DFT results

| Crystal | Space group | System | Functional | V_atom (PBE) [Å^3/atom] | Formation energy ΔE_f at the Perdew–Burke–Ernzerhof level [eV/atom] | expt. |
|---|---|---|---|---|---|---|
| TaVH3 | P4/nmm | compare: mixture | PBE | 7.96 | -0.183 | - |
| LiF (lithium fluoride) | P42/mnm | compare: structure | PBE | 10.83 | -2.945 | LiF (Fm-3m): volume = 8.17 Å³/atom (diffraction), formation enthalpy = -616.9 kJ/mol (298 K, NIST-JANAF thermochemical tables) |
| Hf2Si | I4/mcm | compare: elements | PBE | 18.76 | -0.738 | formation enthalpy = -190 kJ/mol (298 K) |
| RhIr3B | P3m1 | compare: mixture | PBE | 12.90 | -0.096 | - |
| NiIrZn2 | Fm-3m | compare: structure | PBE | 13.13 | -0.203 | - |
| beta-nickel monohydride | - | compare: elements | PBE | 6.45 | -0.032 | formation enthalpy = -4.4 kJ/mol |
| Ni3CdZn2 | P4/mmm | compare: mixture | PBE | 13.12 | -0.147 | - |
| LuY2BeB5 | Amm2 | compare: mixture | PBE | 12.43 | -0.477 | - |